| Crystal | Symmetry | System | Method | Remark | Result | experiment |
|---|---|---|---|---|---|---|
| Sc2Te3 | No. 2 | neutral tellurium vacancy (5-fold site), 30-atom cell, Te-rich | r²SCAN | - | formation energy 3.83 eV | - |
| AlAu2 | No. 62 | (001) facet, 13.3 Å film | PBEsol | - | work function 4.92 eV | - |
| ordered Sr2.5Ca0.5Zn2 | No. 123 | (101) facet, 11.3 Å film | HSE06 | - | work function 2.96 eV | - |
| BiZr8 | No. 139 | - | SevenNet-l3i5 (machine-learned potential) | - | bulk modulus 80 GPa | - |
| MnAlSi | I4mm | - | HSE06 | - | calculated band gap 2.05 eV | - |
| HfGeS | No. 129 | substitutional gallium on the germanium site, 1 in 8 | r²SCAN | - | substitution energy -0.32 eV | - |
| monoclinic GeO2 | - | (001) facet, 4.4 Å film | HSE06 | - | mean distance to the nearest neighbour 1.737 Å; distance between the film's outermost nuclei 4.435 Å; shortest distance between two atoms 1.691 Å | - |
| Sn2AlZr5 | No. 15 | neutral zirconium-on-aluminum antisite defect, 32-atom cell | PBEsol | - | density of states within about 0.4 eV of the Fermi level 1.012 states/eV per atom | - |
| SiN2 | No. 205 | - | HSE06 | - | lattice constant a 4.419 Å | a = 4.437 Å |
| InSbSe3 | No. 36 | - | r2SCAN+D3(BJ) | - | electron effective mass 0.28 m_e | - |
| CuFr2F5 | No. 123 | substitutional oxygen on the fluorine site (5-fold site), 20% O | r2SCAN+D3(BJ) | doubtful: the k-mesh, or the interpolation on it, may be too coarse | net spin moment of the cell 2.386 μB; largest spin moment on one atom 0.957 μB | - |
| SnPt2Ca2 | No. 71 | - | PBEsol | - | density of states within about 0.2 eV of the Fermi level 0.511 states/eV per atom; shear modulus (Hill average) 37.67 GPa; Young's modulus (Hill average) 98.85 GPa; Poisson's ratio (Hill average) 0.312; longitudinal speed of sound in a polycrystal 3.945 km/s; transverse speed of sound in a polycrystal 2.062 km/s | - |